Calculated properties

Calculations on rock salt calcium selenide (Fm-3m) with revPBE yield a static dielectric constant κ of 13.2. Experimentally, CaSe (Fm-3m) has a static permittivity of 7.8.
With revPBE, we obtain for YInO3 (P63cm) a static dielectric constant κ of 15.0. Measurements on it find a static permittivity of 10 (hexagonal, 298 K, impedance analysis).
With PBE+D3, we obtain for B1 lithium chloride a static dielectric constant κ of 11.1. As measured, LiCl (Fm-3m) has a static permittivity of 11.05 (static).
With HSE06+D3, we obtain for Mg4 Nb2 O9 (P-3c1) a static dielectric constant κ of 12.5. Experiment gives it a static permittivity of 11 (corundum structure, microwave range).
Calculations on CsCl-type cesium bromide (Pm-3m) with PBE yield a static dielectric constant κ of 9.7. Experimentally, it has a static permittivity of 6.5.
With PBEsol, we obtain for B1 rubidium bromide a static dielectric constant κ of 5.3. In experiments on RbBr (Fm-3m), the static permittivity is 4.95 (NaCl structure, 350 K).
Calculations on rock salt calcium sulfide with r2SCANh yield a static dielectric constant κ of 10.5. When it is measured, the static permittivity is 9.3.
With B3LYP, we obtain for double perovskite Ca2AlNbO6 a static dielectric constant κ of 26.4. As measured, Ca2AlNbO6 (P21/c) has a static permittivity of 27 (ceramic, at 7.02 GHz).
With LDA, we obtain for åkermanite (dicalcium magnesium disilicate) a static dielectric constant κ of 11.2. Experiment gives it a static permittivity of 7.97 (along c, two-terminal capacitance at 1 MHz).
Calculations on rock salt lead selenide (Fm-3m) with PBE+D3 yield a static dielectric constant κ of 146.0. When it is measured, the static permittivity is 210 (298 K).
With PBE+U, we obtain for wolframite-type nickel tungstate a static dielectric constant κ of 16.1. When it is measured, the static permittivity is 19.7 (298 K, eps33, at 5-500 kHz).
With PBE, we obtain for Be3Al2Si6O18 (P6/mcc) a static dielectric constant κ of 5.6. In experiments on Be3Al2Si6O18 (P6/mcc), the static permittivity is 6.75 (beryl).